DFT results

DFT-PBEsol run on PdNi3 (space group Cmmm), +1% uniaxial strain along [001] finished: net spin moment = 0.60 Bohr magnetons per atom; vs observed: unstrained Ni0.75Pd0.25 (alloy, Fm-3m): saturation moment per atom 0.59 μB
DFT-HSE06 run on rutile nickel fluoride, (001) biaxial strain, ε = +0.8% finished: net spin moment = 0.00 Bohr magnetons per atom
DFT-PBE run on WVS4 (space group R3m) finished: net spin moment = 0.13 Bohr magnetons per atom
WC run on TiZn2 (space group P6_3/mmc), constrained to the TiMn2 lattice (remark: doubtful) finished: net spin moment = 0.36 Bohr magnetons per atom
DFT-PBEsol run on hexagonal MnPtGa (space group P63/mmc), spins ferromagnetic finished: net spin moment = 1.25 Bohr magnetons per atom; vs observed: MnPtGa (Ni2In type, P63/mmc): saturation moment per atom 1.05 μB (powder, magnetometry)
DFT-PBEsol run on FeCo2NiB4 (space group Amm2), -1.2% uniaxial deformation along [001] finished: net spin moment = 0.04 Bohr magnetons per atom
DFT-PBEsol run on vanadium dioxide (space group I4_1/amd) finished: net spin moment = 0.33 Bohr magnetons per atom
vdW-DF-cx run on Co2FeAl (space group Fm-3m) finished: net spin moment = 1.24 Bohr magnetons per atom; vs observed: saturation moment per atom 1.23 μB (L2_1)
LAK run on Heusler TiCo2Sn (space group Fm-3m), at 1.5 GPa finished: net spin moment = 0.50 Bohr magnetons per atom; vs observed: TiCo2Sn (Fm-3m) at ambient pressure: saturation moment per atom 0.49 μB
DFT-r2SCAN run on NbW2ReSe8 (space group P3m1) finished: net spin moment = 0.01 Bohr magnetons per atom
revTPSS run on orthorhombic yttrium chromite, (100) biaxial strain, ε = +2% (remark: not the ground state) finished: net spin moment = 0.60 Bohr magnetons per atom
DFT-r2SCAN run on zinc-blende chromium phosphide finished: net spin moment = 1.50 Bohr magnetons per atom